Simulation summary

Calculations on Cs2CaSnO4 (space group Pnma) with DFT-r2SCAN yield a calculated Eg (direct) of 3.35 eV.

Calculations on DyRh3B2 (space group P6/mmm, #191) with DFT-r2SCAN yield a volume per atom of 13.0 Å^3/atom.

Calculations on Na3LuF6 (space group Pm, #6) with r2SCAN+rVV10 yield a volume per atom of 13.4 Å^3/atom.

With rev-vdW-DF2, we obtain for CsBrF (space group P4/mmm, #123) a ΔHf of -1.72 eV per atom.

With DFT-r2SCAN, we obtain for NiAs-type MgTe (space group P63/mmc) an electronic dielectric constant of 7.59.

With DFT-r2SCAN, we obtain for Li6MoN4 (space group P42/nmc) a DOS effective mass of electrons mde of 3.19 m0, a lightest principal electron mass of 1.82 m0, an electron effective mass in the heaviest direction of 2.89 m0, an energy separation to the next conduction band at the CBM of 0.43 eV, a hole DOS mass of 2.37 m0 and a lowest hole effective mass in any crystal direction of 1.22 m0.

With DFT-r2SCAN, we obtain for Sc2W2AlC2N (space group P63/mmc, #194) a crystal density of 8.77 g/cm³, an energy above the lowest-energy combination of other phases of 35 meV per atom, a cohesive energy Ec of 6.75 eV per atom and an electronic density of states at the Fermi level N(EF) of 0.33 per eV per atom.

Calculations on Ti2O3(OH)2·2H2O (space group C2/m, #12) with r2SCAN+rVV10 yield a crystal density of 2.66 g/cm³, an energy above the lowest-energy combination of other phases of 26 meV per atom and a cohesive energy Ec of 4.89 eV per atom.

Calculations on InGe4SeI2 (space group P-3m1, #164) with r2SCAN+rVV10 yield a net magnetic moment μ of 0.00 μ_B/atom.

Calculations on Zr2CoH5 (space group P4/ncc, #130) with DFT-r2SCAN yield a volume per atom of 8.4 Å^3/atom. In the lab, it shows a volume of 8.40 Å³/atom (diffraction).

Calculations on IrCuBe2 (space group Fm-3m, #225) with DFT-PBEsol yield a phonon contribution to the resistivity at T = 300 K along the best-conducting axis of 5.89 μΩ·cm, a ρ_max/ρ_min over crystal directions of 1.00, an electron-phonon resistivity at 77 K in the Ziman approximation of 0.79 μΩ·cm, a phonon-limited temperature coefficient of resistivity α (300 K) of 0.41 % per K, an electron momentum relaxation time at 300 K (Drude model) of 14.1 fs and a plasma frequency (PBEsol) of 7.68 eV.

With r2SCAN+rVV10, averaged at 300 K, we obtain for In2IBr (space group Pmmn, #59) an avg. mh* of 0.27 m0.

With DFT-r2SCAN, we obtain for Li2PdAg3 (space group P-3m1, #164) a resistivity ρ at 300 K of 3.5 μΩ·cm.

With an independent-particle absorption spectrum (r2SCAN+D4, shifted to HSE06's gap), we obtain for NbBr5 (space group C2/m, #12) an ion-clamped dielectric constant within the independent-particle approximation (IPA) of 5.33, a difference in optical absorption threshold between polarizations of 0.06 eV and a calculated offset of the absorption edge above Eg of 0.17 eV.

With r2SCAN+rVV10, we obtain for Rb4PbBr6 (space group R-3c, #167) a net magnetic moment μ of 0.00 μ_B/atom.

With r2SCAN+rVV10, we obtain for LiSrN (space group P42/mmc) a crystal density of 3.36 g/cm³, an energy above the lowest-energy combination of other phases of -17 meV per atom and a cohesive energy Ec of 3.42 eV per atom.